DFT results

In experiments on unstrained Sr2CuWO6 (I4/m), the volume is 12.32 Å³/atom (diffraction). Within SevenNet-0 (machine-learned potential), Sr$_2$CuWO$_6$ in I4/m, tetragonal (-3% uniaxial strain along [100]) is found to have a mean atomic volume of 12.8 A^3/atom.
Within GGA-PBEsol, MoCo$_2$ in Fd-3m, cubic (+0.75% uniaxial strain along [001]) is found to have a mean atomic volume of 11.7 A^3/atom.
Within LDA, TiHf$_2$TaO$_8$ in Pmmm, orthorhombic is found to have a mean atomic volume of 11.5 A^3/atom.
Within r2SCAN+SOC, YHfC$_2$ in R-3m, rhombohedral is found to have a mean atomic volume of 14.2 A^3/atom.
Sr2SCl2 in Ibam was studied in PBE+D3(BJ), where its mean atomic volume equals 32.1 A^3/atom.
Measurements on ReSTe (F-43m) find a volume of 21.11 Å³/atom (296 K, diffraction). Within optB88-vdW, ReSTe in R3m, rhombohedral is found to have a mean atomic volume of 21.6 A^3/atom.
Within GGA-PBEsol, Sc$_2$BiNiO$_6$ in R3, rhombohedral is found to have a mean atomic volume of 11.6 A^3/atom.
Ti$_2$PtCu in P4/mmm, tetragonal was studied in GGA-PBE, where its mean atomic volume equals 15.3 A^3/atom.